K6AsBi (P-6m2, #187), +1% biaxial strain in the (10-10) plane by GGA-PBEsol (remark: doubtful: the gap is so narrow that the bands may be crossed or inverted) => calculated direct gap E_g,dir 0.081 eV
Cd2SnSe3S (Cm, #8), +3.6% uniaxial strain along [001] by r2SCAN meta-GGA => calculated direct gap E_g,dir 1.539 eV
PNO2F6 (C2/m), -1% biaxial strain in the (001) plane by BLYP+D3(BJ) => calculated direct gap E_g,dir 2.950 eV
Pb4CdS2Se3 (R-3m, #166) by HSE06 hybrid DFT => calculated direct gap E_g,dir 0.922 eV, hole effective mass (harmonic mean over directions) 0.216 m_e, G_H 23.30 GPa, Young's modulus (Voigt–Reuss–Hill average) 61.48 GPa, elastic stiffness c11 84.59 GPa, elastic stiffness c12 43.65 GPa
Cd2HgZn2Te5 (I-4m2) by HSE06 hybrid DFT => calculated direct gap E_g,dir 1.449 eV
C20H14N2S6 (P21/c, #14), at 4.5 GPa by DD-RSH-CAM => calculated direct gap E_g,dir 1.707 eV
BeCd6Te7 (R3, #146) by HSE06 hybrid DFT => calculated direct gap E_g,dir 1.790 eV, hole effective mass (harmonic mean over directions) 0.246 m_e
Mg2RuH6 (Fm-3m, #225) by vdW-DF3-opt1 => calculated direct gap E_g,dir 3.112 eV
In2Al5GaTe4S4 (Cm, #8), +2.4% biaxial strain in the (100) plane by rVV10 (remark: doubtful: the gap is so narrow that the bands may be crossed or inverted) => calculated direct gap E_g,dir 0.116 eV
PdO2F2 (P-1, #2), at 0.5 GPa by DFT-LDA (remark: doubtful: it relaxed to a cell whose proportions differ from the given one's by over 8%) => calculated direct gap E_g,dir 0.936 eV
SrNb2O6 (P-31m) by vdW-DF3-opt1 => calculated direct gap E_g,dir 3.833 eV [experiment: SrNb2O6 (P21/c): band gap = 4.18 eV (powder, UV-vis diffuse reflectance absorption edge)]
GeMg4O5 (I4/mmm, #139) by HLE17 => calculated direct gap E_g,dir 0.593 eV
zinc telluride (F-43m, #216), +3.38% shear strain between [110] and [001] by r2SCAN meta-GGA => calculated direct gap E_g,dir 1.675 eV [experiment: unstrained ZnTe (zinc blende, F-43m): band gap = 2.25 eV]
15R-zinc(II) sulfide, +1.5% shear strain between [1-100] and [11-20] by r2SCAN+rVV10 => calculated direct gap E_g,dir 2.687 eV [experiment: unstrained ZnS (sphalerite, F-43m): band gap = 3.6 eV (at Γ)]
Sn2PtSe6 (C2/m, #12) by HSE06 hybrid DFT => calculated direct gap E_g,dir 1.619 eV
Cd2Zn2Se3Te (C2, #5), +0.5% biaxial strain in the (001) plane by B1WC => calculated direct gap E_g,dir 1.541 eV
CAl4Br6O (R3m, #160) by mBEEF => calculated direct gap E_g,dir 2.609 eV
C8H9NOSe (P-1, #2), at 1.5 GPa by r2SCAN+D3(BJ) => calculated direct gap E_g,dir 3.241 eV
C10H15N3O8 (P1, #1) by HSE06+D3 => calculated direct gap E_g,dir 5.927 eV
Mg3HgSSe3 (Pm, #6) by HSE06 hybrid DFT => calculated direct gap E_g,dir 2.259 eV, median optical transition energy 6.933 eV
MoS3 (P63) by r2SCAN meta-GGA => calculated direct gap E_g,dir 0.781 eV
CaZn3Se3Te (R3m, #160) by GW (G0W0 from r2SCAN) => calculated direct gap E_g,dir 2.068 eV
C8H8N2Se2 (C2/c, #15), at 3 GPa by revPBE0 => calculated direct gap E_g,dir 2.576 eV
zirconium orthogermanate (Cm, #8), on the lattice of TiGeO4 by PBEsol+U => calculated direct gap E_g,dir 3.333 eV